Calculated properties

Calculations on LaAlSi (I41md, tetragonal) with LDA yield a lattice constant a of 4.244 Å, a lattice constant c of 14.55 Å, a density of 4.918 g/cm³, a mean distance to the nearest neighbour of 2.687 Å, a shortest distance from La to its first shell of neighbours of 3.219 Å and a longest distance from La to its first shell of neighbours of 3.238 Å. Measurements on it find a = 4.306, c = 14.664 Å (single crystal, 150 K, single-crystal X-ray diffraction).

With PET-OMat-S (machine-learned potential), we obtain for CrFeB8 (C2/m, monoclinic) (remark: without LO-TO splitting) a top optical phonon of 936 cm⁻¹.

With r2SCAN+D3(BJ), we obtain for ordered BeI1.25Br0.75 (P1, triclinic) a longest distance from Be to its first shell of neighbours of 2.423 Å.

Calculations on IrO2 (Pa-3) (+2% biaxial strain in the (111) plane, other dimensions held) with PBEsol (remark: without LO-TO splitting) yield a top optical phonon of 659 cm⁻¹. In experiments on unstrained IrO2 (rutile, P42/mnm), the highest zone-centre phonon is 752 cm⁻¹ (A1g, highest of Raman-active modes only, Raman scattering).

Calculations on Sc3InN4 (I4/mmm) with LDA yield a volume of 11 Å³ per atom.

With PET-OMAD-S+D3(BJ) (machine-learned potential), we obtain for BaPbSn2O6 (Amm2) (+0.5% biaxial strain in the (001) plane) a lowest optical phonon at the zone centre (negative if imaginary) of -40.62 cm⁻¹.

Calculations on In2VPO8 (Amm2, orthorhombic) (+3.6% biaxial strain in the (001) plane) with rev-vdW-DF2 (remark: doubtful) yield a hole mass (harmonic mean over directions) of 1.653 m_e.

Calculations on GeSiO4 (P21/c) (+2.25% uniaxial strain along [001], other dimensions held) with PBEsol yield a hole mass (harmonic mean over directions) of 1.299 m_e, an energy relative to the unstrained cell of 5.517 meV/atom and a uniaxial stress, positive in tension of 9.572 GPa.

With PW91, we obtain for wurtzite ZnO (P63mc) (-2% uniaxial strain along [1-100]) a hole mass (harmonic mean over directions) of 0.475 m_e, an energy relative to the unstrained cell of 1.592 meV/atom and a uniaxial stress, positive in tension of -2.149 GPa. As measured, unstrained ZnO (wurtzite, P63mc) has a hole mass of 0.59 m_e (single value).

Calculations on half-Heusler TiNiSi (-0.8% uniaxial strain along [111]) with PBE yield a lattice constant a of 5.567 Å, a density of 5.184 g/cm³, a mean distance to the nearest neighbour of 2.398 Å, a shortest distance from Si to its first shell of neighbours of 2.397 Å, a longest distance from Si to its first shell of neighbours of 2.415 Å and a mean transverse strain of 0.188 %.

With PBEsol, we obtain for ordered Ge1.5Si1.5N4 (P-6, hexagonal) (+0.5% uniaxial strain along [0001]) a mean transverse strain of -0.099 %.

With WC, we obtain for FeNi2O4 (Fd-3m) (+0.5% biaxial strain in the (001) plane) (remark: doubtful) a volume of 9 Å³ per atom.

Calculations on BaSrRu2O6 (Imm2) with rSCAN yield a volume of 13 Å³ per atom.

With PBE, we obtain for YbReMnSb2 (P3m1, trigonal) (at 2 GPa) a change in volume of -2.634 %.

With WC, we obtain for ordered In0.5Ga0.5P (P3m1, trigonal) (+4.5% biaxial strain in the (0001) plane) an energy relative to the unstrained cell of 40.76 meV/atom and a mean in-plane stress, positive in tension of 6.022 GPa.

Calculations on ScZn3B (Pm-3m, cubic) with PBEsol yield a bulk modulus of 104 GPa.

Calculations on MgCd2ZnS4 (P3m1, trigonal) (+0.8% uniaxial strain along [11-20]) with mBJ yield a mean electron mass of 0.32 electron masses.

Calculations on PbGe4Se2Te3 (I4mm, tetragonal) with PBE yield a density of 6.048 g/cm³, a mean distance to the nearest neighbour of 2.778 Å, a lattice constant a of 4.189 Å, a lattice constant c of 32.50 Å and a mean distance from the Pb site to its 5 nearest neighbours of 3.176 Å.

Calculations on TlCl (Cmcm, orthorhombic) with GLLB-SC yield a mean electron mass of 0.33 electron masses. Measurements on TlCl (CsCl structure, Pm-3m) find an electron mass of 0.56 m_e (polaron mass, R point).

With LDA, we obtain for YSc2N3 (Cmcm) a mean electron mass of 0.35 electron masses.

Calculations on W2MoO9 (Cmmm) (+1.12% shear strain between [010] and [100]) with PBEsol yield a mean distance to the nearest neighbour of 1.900 Å, a shortest distance from W to its first shell of neighbours of 1.900 Å and a longest distance from W to its first shell of neighbours of 1.912 Å.

With EAM (force field), we obtain for WMo2 (C2/m) (+5.4% shear strain between [010] and [001]) an energy relative to the unstrained cell of 20.05 meV/atom and a shear stress of 7.440 GPa.

With B3LYP, we obtain for Ba2ZrSnO6 (Fm-3m) a theoretical band gap of 6.2 eV. In experiments on BaZr0.5Sn0.5O3 (alloy, Pm-3m), the band gap is 4.2 eV (UV-vis diffuse reflectance at room temperature).

With PET-OMAD-S (machine-learned potential), we obtain for K3BrI2 (P4/mmm, tetragonal) an elastic constant C44 of 2.85 GPa.

Calculations on Rb3CsCl3I (Pm-3m) with LDA yield a volume of 38 Å³ per atom.

Calculations on PbCdSeTe (R3m, rhombohedral) with HSE06 yield a theoretical band gap of 0.4 eV.

Calculations on MgSiN2 (R3m, rhombohedral) (on the lattice of MgGeN2) with r2SCAN (remark: without LO-TO splitting) yield a top optical phonon of 1001 cm⁻¹. In experiments on unstrained MgSiN2 (wurtzite-derived orthorhombic, Pna21), the highest zone-centre phonon is 1026 cm⁻¹ (powder, Raman).

Calculations on CoPd3GeSi3 (Pm) (-1% biaxial strain in the (001) plane) with PBEsol yield a density of states within about 0.2 eV of the Fermi level of 0.286 states/eV per atom, an energy relative to the unstrained cell of 2.198 meV/atom and a mean in-plane stress, positive in tension of -2.413 GPa.

Calculations on Bi2TaSbO8 (Cmmm, orthorhombic) with r2SCAN yield an energy relative to the Immm order of 0.403 meV/atom.

With PBE, we obtain for ordered CoGe0.25Si0.75 (R3, rhombohedral) (at 5 GPa) a lattice constant a of 6.274 Å, a lattice constant c of 7.743 Å, a density of 7.411 g/cm³, a mean distance to the nearest neighbour of 2.319 Å, a shortest distance from Ge to its first shell of neighbours of 2.356 Å and a longest distance from Ge to its first shell of neighbours of 2.765 Å.

With PBEsol, we obtain for Ga3AlAs2Bi2 (Pm, monoclinic) (+2% biaxial strain in the (001) plane, other dimensions held) a density of states within about 0.2 eV of the Fermi level of 0.090 states/eV per atom.

Calculations on Ag3Cu3Sn2 (Pm, monoclinic) (+2% uniaxial strain along [001]) with r2SCAN yield a volume of 17 Å³ per atom.